## Sn2GeSi [R3m], (11-20) face, 4.3 Å thick hydrogen-passivated film
RPBE results
E_vac − E_VBM: 4.82 eV

## cobalt nickel germanide Co2NiGe [Fm-3m], (110) face, film thickness 4.0 Å
DFT-PBEsol results
vacuum work function: 4.79 eV

## InAlN2 [Cm]
SevenNet-l3i5+D3(BJ) (machine-learned potential) results
volume per atom: 12.9 Å³/atom

## lead tin telluride PbSnTe2, (110) slab, approx. thickness: 10 Å, orientation: {100} (parent cubic basis), substitution: Ge for outermost Sn
HSE06@PBE results
theoretical E_gap: 0.64 eV

## HfSSe [P3m1], 2D slab, 2 monolayers
DFT (LDA) results
remark: doubtful
E_vac − E_VBM: 5.93 eV

## In6S7 [P21/m]
optB88-vdW results
remark: doubtful: the gap is so narrow that the bands may be crossed or inverted
theoretical E_gap: 0.09 eV
observed: band gap = 0.64 eV (single crystal, electrical conductivity and Hall coefficient against temperature)

## barium lanthanum tantalum oxide Ba2LaTaO6 [R-3], F-for-O substitution, doped with 4.17% fluorine
DFT-PBEsol results
unit-cell parameter a: 6.130 angstrom
c lattice constant: 14.84 angstrom
average distance from the dopant site to its nearest neighbor: 2.235 angstrom
atomic volume change ΔΩ/Ω0: 0.425 %

## ThCr2Si2-type KNi2Se2, neutral K monovacancy, 25 atoms per supercell, pure elements as reference
DFT-PBE results
defect formation energy: 1.53 eV

## HfTa2Ge2Si4 [C222]
DFT-PBEsol results
remark: without LO-TO splitting
maximum zone-center phonon frequency (no LO-TO splitting): 396 cm-1

## NaCoF4 [Cmmm]
PBEsol+U results
softest optical mode frequency at q = 0 (negative if unstable): 38.25 cm-1

## wurtzite GaP [P63mc], (11-20) surface, 7.7 Å film
PW91 results
electron affinity: 3.87 eV
observed: GaP (zincblende, F-43m): electron affinity = 3.65 eV (300 K)

## tin telluride SnTe2 [Pa-3], Br-for-Te substitution, substitution level 1/16
DFT (LDA) results
D(E) averaged from about 0.4 eV below to about 0.4 eV above EF: 0.293 states/eV per atom

## niobium tin sulfide Nb3SnS8, 2D slab
PET-MAD-S 1.6 (machine-learned potential) results
remark: doubtful: the cell and its end members may not have kept one structure
mixing energy relative to isostructural SnS2 and NbS2 sheets: 60.53 meV/atom

## HgZnSiS4 [I-4]
DFT-PBE results
unit-cell parameter a: 5.768 angstrom
c lattice constant: 9.839 angstrom

## MoWHO5 [Imm2], far pair
DFT-PBE results
remark: doubtful
net spin magnetization integrated over the cell: 0.311 μ_B
maximum local spin moment: 0.055 μ_B
pair association energy (negative favors association): 0.076 eV

## Sc2TiSiO7 [Cm], (010) face, film thickness 8.7 Å
HSE03 results
theoretical direct band gap: 5.438 eV

## intermetallic Ti2MnCo [P4/mmm], (110) face, film thickness 4.2 Å
DFT-PBE results
surface energy σ: 2.23 J/m^2

## Ga3P2As [I-4m2], (100) surface, 7.7 Å film
DFT-PBE results
E_vac − E_VBM: 5.12 eV

## manganese chromium oxide MnCr2O4 [I41md], neutral Cr monovacancy, supercell size: 28 atoms
DFT-PBEsol results
average nearest-neighbor outward relaxation at the defect site: 0.196 angstrom
maximum change in position of a host atom: 0.257 angstrom

## NaLi5CdCl8 [Immm]
SevenNet-0+D3(BJ) (machine-learned potential) results
bulk modulus K: 35 GPa

## RbKBrI [P4/mmm], (110) surface, 3.5 Å film
DFT-PBE results
electron affinity: 1.67 eV

## CsLaNF [R3m]
PET-MAD-S 1.6+D3(BJ) (machine-learned potential) results
Voigt–Reuss–Hill shear modulus: 25.84 GPa
aggregate Young's modulus Y (VRH): 66.70 GPa
elastic stiffness c11: 109.8 GPa
elastic stiffness c12: 40.40 GPa
elastic stiffness c13: 29.49 GPa
elastic stiffness c33: 72.27 GPa

## sodium lithium oxide Na3LiO2 [Pn-3m]
PBE0@PBE results
theoretical E_gap: 4.66 eV

## β-MoTe2, 2D slab, 2 monolayers
PBE+D3(BJ) results
vacuum work function: 4.43 eV
observed: MoTe2 (1T' (monoclinic), P21/m): work function = 4.5 eV (film, UPS)